According to r²SCAN+U, Mn3K4F11 (#99) has an average volume per atom of 16.0 Å^3/atom.
At the r²SCAN+U level, chromium(IV) oxide (CrO2) (#60) (element: Li) shows an average binding energy of interstitial Li of 3.11 eV per atom, a mean lithium intercalation potential of 3.11 V, a volumetric strain ΔV/V0 due to filling with Li of 17.4 %, an energy above competing phases after full Li insertion of 100 meV/atom and a V_avg for Li intercalation of 3.11 V.
According to hybrid DFT (HSE06), Sr2TiReO6 (P4/mmm) has a total magnetic moment per atom of 0.00 Bohr magnetons per atom.
According to PET-MAD, harmonic (on a structure that the potential relaxed and DFT didn't), TlSr2PoO6 (P21/c) has a frequency of the softest zone-centre optic mode with a machine-learning interatomic potential (negative when imaginary) of 38 cm⁻¹, a highest zone-centre mode wavenumber from an ML force field neglecting LO/TO splitting of 584 cm⁻¹, a lowest phonon frequency at cell-doubling wavevectors from a machine-learning potential (negative if imaginary) of 45 cm⁻¹, a largest imaginary phonon frequency from a machine-learning potential (given as negative, 0 if none) of 0 cm⁻¹, a phonon ω_max (MLIP) of 587 cm⁻¹ and a mean phonon frequency ⟨ω⟩ (MLIP) of 244 cm⁻¹.
At the DFT-PBEsol level, lead hafnium oxide (PbHfO3) (#161) (compare: mixture) shows a GGA-PBEsol bandgap Eg of 2.91 eV. Experiment gives PbHfO3 (perovskite, Pbam) a band gap of 3.4 eV (optical measurement).
According to hybrid DFT (HSE06), Ba2PdO3 (Immm) has a computed electronic band gap of 1.71 eV.
According to hybrid DFT (HSE06), VKCl6 (#216) has a computed electronic band gap of 1.76 eV.
According to DFT (r2SCAN), In2ZnRbP3 (#156) has a total magnetic moment per atom of 0.00 Bohr magnetons per atom.